First-principles data

- trigonal SiO2 (No. 152), (0001)-plane biaxial strain: +3.6%: r²SCAN total (electronic + ionic) dielectric constant 4.4; vs expt.: unstrained SiO2 (quartz, P3121): static permittivity 4.3 (static)
- orthorhombic ordered W0.25Mo0.75S2 (No. 25): HSE computed E_g^dir 2.036 eV
- tetragonal ZnPtCd2 (No. 123), (001)-plane biaxial strain: -3.6%: GGA-PBEsol cell length a 3.360 Å, c-axis lattice parameter 5.937 Å, density ρ 12.02 g cm⁻³, average nearest-neighbor distance 2.800 Å, smallest first-neighbour distance of platinum 2.798 Å, longest Pt–X distance (X = first-shell neighbor) 2.969 Å
- triclinic SnZrHf2O8 (No. 1), ε_[001] = +1.6%, uniaxial: PET-OMat-S (machine-learned potential) volume 12.1 Å³ per atom
- 3R-NbS2 (R3m), +0.75% shear strain between [0001] and [11-20]: PBE+D3(BJ) N(E) within ~0.2 eV of E_F 0.858 states/eV per atom, average v_F 2.493 10⁵ m/s, E_strained − E_unstrained 0.042 meV per atom, σ_shear 0.099 GPa
- hcp Ni (P63/mmc), -0.8% uniaxial strain along [1-100]: DFT-LDA volume 10.1 Å³ per atom; vs expt.: unstrained Ni (Fm-3m): volume 10.94 Å³/atom (diffraction)
- cubic ZrO2 (No. 225), at 6 GPa: r²SCAN (remark: without LO-TO splitting) top zone-centre optical mode 594 cm^-1; vs expt.: ZrO2 (monoclinic, P21/c) at ambient pressure: highest zone-centre phonon 757 cm⁻¹ (highest Raman-active mode, Raman spectroscopy)
- orthorhombic Hg4PbSe5 (No. 44): DFT-LDA (remark: doubtful) effective mass of electrons 0.29 m_0
- tetragonal Pb2Ti2Ca (No. 129), at 4 GPa: GGA-PBEsol volume 23.7 Å³ per atom
- orthorhombic WVC2 (No. 25), (001)-plane biaxial strain: -3%: GGA-PBEsol volume 9.3 Å³ per atom
- fluorite-type Al2Cu (Fm-3m): EAM (force field) lowest zone-center optical phonon frequency (negative if imaginary) 320.6 cm^-1
- YAl4BN6 (P3m1): rSCAN orientationally averaged effective hole mass (harmonic average) 0.968 m_0